When ordered Mg0.25Zn0.75O (Pmc21) is calculated with DFT (r2SCAN), the volume is 11.8 Å³ per atom.
We ran r2SCAN+rVV10 on ZnAlAsSe (R3m) and found that its volume is 22.6 Å³ per atom.
We ran DFT (r2SCAN) on the strontium rhenium osmium silicide SrRe3OsSi2 (Amm2) and found that its volume is 17.3 Å³ per atom.
We ran r2SCAN+rVV10 on Ca4(O2)F6 (C2/m) and found that its volume is 13.1 Å³ per atom.
We ran DFT (r2SCAN) on CoTe (P4/nmm) and found that its volume is 23.1 Å³ per atom.
We ran r2SCANh on the lithium niobium tungsten oxide LiNbWO6 (R3) and found that its volume is 12.5 Å³ per atom. When LiNbWO6 (P-421m) is measured, the volume is 11.29 Å³/atom (diffraction).
We ran r2SCAN+rVV10 on the terbium antimonide TbSb (P63/mmc) (nonmagnetic calculation) and found that its volume is 30.1 Å³ per atom. In experiments on TbSb (Fm-3m), the volume is 29.36 Å³/atom (diffraction).
When ordered AgSe0.5S0.5 (P-4m2) is calculated with r2SCAN+rVV10, the volume is 23.5 Å³ per atom.
When the W-Co-Pt compound WCoPt (Imm2) is calculated with DFT-PBEsol, the volume is 13.5 Å³ per atom.
When the barium molybdenum oxide Ba4Mo6O19 (I23) is calculated with DFT (r2SCAN), the volume is 14.7 Å³ per atom.
We ran DFT (r2SCAN) on 2H delafossite CuAlO2 and found that its volume is 9.9 Å³ per atom. Experiment gives CuAlO2 (P63/mmc) a volume of 9.99 Å³/atom (diffraction).
We ran r2SCANh on the barium tantalum niobium oxide BaTaNbO6 (P2/m) and found that its volume is 13.8 Å³ per atom.
We ran DFT (r2SCAN) on Ba3BN3 (Cmcm) and found that its volume is 21.0 Å³ per atom.
We ran r2SCAN+rVV10 on the magnesium mercury tin arsenide MgHgSn2As4 (I-4) and found that its volume is 27.7 Å³ per atom.
When CaPd6CdC (P4mm) is calculated with DFT (r2SCAN), the volume is 15.5 Å³ per atom.
When the calcium hafnium boride CaHf3B8 (P6/mmm) is calculated with DFT (r2SCAN), the volume is 10.4 Å³ per atom.